Computed values

With r2SCAN, we obtain for trigonal Pb3HfZr2Se9 (No. 156) (at 1 GPa) a unit cell dimension a of 7.366 Å, a lattice parameter c of 9.357 Å, a ρ of 6.395 g/cm³, a nearest-neighbor distance averaged over all atoms of 2.646 Å, a distance from selenium to the closest atom in its first coordination shell of 2.572 Å and a maximum first-shell Se–neighbour separation r_max of 2.886 Å.
With PBEsol, we obtain for trigonal InPO4 (No. 152) (+1.5% shear strain between [1-100] and [11-20]) a strain energy of 0.071 meV per atom and a shearing stress of 0.110 GPa.
With PBEsol, we obtain for monoclinic CdZn3O4 (No. 8) a calculated bandgap energy of 0.3 eV. As measured, CdZn3O4 (alloy, P63mc) has a band gap of 2.46 eV (film, near-band-edge luminescence).
Calculations on R8 Si (R-3) with GFN1-xTB (tight binding) yield a mean atomic volume of 20 Å³ per atom. When Si (Fd-3m) is measured, the volume is 20.02 Å³/atom (300 K, diffraction).
With HSE06@PBE, we obtain for a two-dimensional structure of Pb2SnGeS4 a calculated bandgap energy of 1.4 eV.
With EAM (force field), we obtain for Mo (+2.4% uniaxial strain along [111], other dimensions held) a strain energy of 10.89 meV per atom and a σ_uniaxial (tensile > 0) of 9.021 GPa.
With GFN1-xTB (tight binding), we obtain for trigonal GaAlP2 (No. 156) (+0.75% uniaxial strain along [11-20]) a mean atomic volume of 22 Å³ per atom.
With PBEsol, we obtain for cubic Cs2PtI6 (No. 225) (+2.4% biaxial strain in the (001) plane) a strain energy of 1.862 meV per atom and an average in-plane stress (σxx + σyy)/2 (tensile > 0) of 0.292 GPa.
With PBEsol, we obtain for tetragonal Ba3ZrTi2O9 (No. 99) (+0.5% uniaxial strain along [001]) a mean atomic volume of 13 Å³ per atom.
With LDA, we obtain for Ga4TeSe2S (P3m1) a CBM effective mass of 0.11 m_0.
Calculations on Pr2CoZrO6 (Fm-3m) with PBE yield a DOS near EF (about ±0.2 eV) of 1.675 states/eV per atom, a spin polarization P close to the Fermi level of 99.00 % and a maximum local spin moment of 2.271 Bohr magnetons.
With PBE, we obtain for monoclinic MgZn5O6 (No. 8) a unit cell dimension a of 11.99 Å, a lattice parameter b of 3.294 Å, a lattice parameter c of 7.762 Å, a ρ of 5.005 g/cm³, a nearest-neighbor distance averaged over all atoms of 1.997 Å and a lattice angle β of the conventional cell of 104.6 °.
Calculations on B3 BeTe with PBE yield an E_form of -0.2 eV atom⁻¹.
With PBE+D4, we obtain for β-InSe (No. 194) (at 0.5 GPa) (remark: without LO-TO splitting) a maximum zone-center phonon frequency (no LO-TO splitting) of 229 cm⁻¹. When InSe (P63/mmc) at ambient pressure is measured, the highest zone-centre phonon is 227 cm⁻¹ (micro-Raman at room temperature).
With HSE06@PBE, we obtain for H2CdO2 (P-3m1) (+0.5% biaxial strain in the (0001) plane) a calculated bandgap energy of 3.3 eV. As measured, H2CdO2 (P-3m1) has a band gap of 4.45 eV (nanostructure, 40 nm, optical absorption).
With GW (G₀W₀@PBE), we obtain for trigonal InAl2N3 (No. 156) (on the lattice of GaAl2N3) a calculated bandgap energy of 2.7 eV.
With PBEsol, we obtain for monoclinic PbCdS2O6 (No. 6) (-0.75% biaxial strain in the (001) plane) a mean atomic volume of 13 Å³ per atom.
Calculations on tetragonal Ba2TaRuO6 (No. 123) (-2% uniaxial strain along [100]) with MACE-MPA-0 (machine-learned potential) yield a strain energy of 3.618 meV per atom and a σ_uniaxial (tensile > 0) of -4.239 GPa.
With PBE+D3(BJ), we obtain for Ga3TeSe2 (Cm) (-3.6% biaxial strain in the (001) plane) a maximum first-shell Ga–neighbour separation r_max of 2.666 Å and a strain perpendicular to the (001) plane of 1.451 %.
With PBEsol, we obtain for SrTiO3 (R3m) (on the lattice of BaTiO3) a calculated bandgap energy of 2.6 eV. Experiment gives unstrained SrTiO3 (cubic perovskite, Pm-3m) a band gap of 3.2 eV.
Calculations on CuC5N3H4S (P21) (-0.5% biaxial strain in the (001) plane) with PBE+D3(BJ) (remark: doubtful) yield a CBM effective mass of 6.48 m_0.
With MACE-MPA-0 (machine-learned potential), we obtain for orthorhombic ScPb2BiO6 (No. 38) a frequency of the lowest Γ-point optical mode (negative values denote imaginary frequencies) of -45.95 cm⁻¹.
With BLYP, we obtain for orthorhombic TiVSiGe (No. 25) a mean atomic volume of 16 Å³ per atom.
With optB86b-vdW, we obtain for hexagonal Ag2In (No. 194) a DOS near EF (about ±0.2 eV) of 0.245 states/eV per atom.
Calculations on rhombohedral Tl6SeO6 (No. 148) (on the lattice of Tl6TeO6) with HSE06@PBE yield a calculated direct band gap of 2.316 eV.
With PBE, we obtain for tetragonal Ba4PbSn5O15 (No. 123) an E_form of -2.0 eV atom⁻¹.
With PBEsol, we obtain for CrMoC2 (R-3m) a net magnetic moment μ of 0.4 μB per atom.
With LDA, we obtain for tetragonal SiGe (No. 119) a mean atomic volume of 16 Å³ per atom.
Calculations on Zr2TaTiSi4 (Pm) (+3% uniaxial strain along [100]) with PET-OMat-S (machine-learned potential) yield a strain energy of 10.94 meV per atom and a σ_uniaxial (tensile > 0) of 6.867 GPa.
Calculations on rhombohedral BiSbS3 (No. 160) with HSE06@PBE yield a calculated bandgap energy of 0.8 eV.
Calculations on rhombohedral Ga3Al2Sb5 (No. 160) (at 6 GPa) with PBE yield a CBM effective mass of 0.05 m_0.
With MACE-MPA-0 (machine-learned potential), we obtain for monoclinic LiNiO2 (No. 12) a mean atomic volume of 9 Å³ per atom.